DFT results

Q: What does PBEsol give for monoclinic Ni2Ir4W5Mo [#8]?
A: The volume per atom is 14.3 Å^3/atom.

Task: estimate the PBEsol result for monoclinic La8P4Se2S [#12].
Answer: volume per atom 28.0 Å^3/atom

Q: What does SevenNet-l3i5 (machine-learned potential) give for rhombohedral Lu2NO [#166]?
A: The volume per atom is 13.0 Å^3/atom.

Q: What does r2SCAN give for trigonal Al2TiSr3O9 [#164]?
A: The volume per atom is 11.3 Å^3/atom.

Q: What does PET-MAD-S 1.6+D3(BJ) (machine-learned potential) give for monoclinic C6H6IP [#11]?
A: The volume per atom is 13.3 Å^3/atom.

Task: estimate the rVV10 result for rhombohedral PbSrCl6 [#166].
Answer: volume per atom 33.9 Å^3/atom

Q: What does PET-OMat-S (machine-learned potential) give for monoclinic InAlGa4Sc2O12 [#5] (uniaxial strain ε = +2% along [100])?
A: The volume per atom is 11.9 Å^3/atom.

In the lab, GaNb4S8 (F-43m) shows a volume of 19.15 Å³/atom (50 K, diffraction).
Task: estimate the r2SCAN result for lacunar spinel GaNb4S8.
Answer: volume per atom 19.4 Å^3/atom

Task: estimate the r2SCAN result for orthorhombic Ni2Pd3PtSi3 [#38] (under biaxial strain of -0.75% in the (001) plane).
Answer: volume per atom 13.1 Å^3/atom

Q: What does Stillinger-Weber (force field) give for rhombohedral Zn4HgTe5 [#160] (uniaxial strain ε = +1% along [0001])?
A: The volume per atom is 29.5 Å^3/atom.

Q: What does HSE06+D3 give for orthorhombic CH4N2Se [#18] (external pressure of 3 GPa)?
A: The volume per atom is 10.0 Å^3/atom.

As measured, SnS (Fm-3m) has a volume of 24.39 Å³/atom (diffraction).
Task: estimate the PET-OMat-S (machine-learned potential) result for rock-salt SnS [Fm-3m].
Answer: volume per atom 25.0 Å^3/atom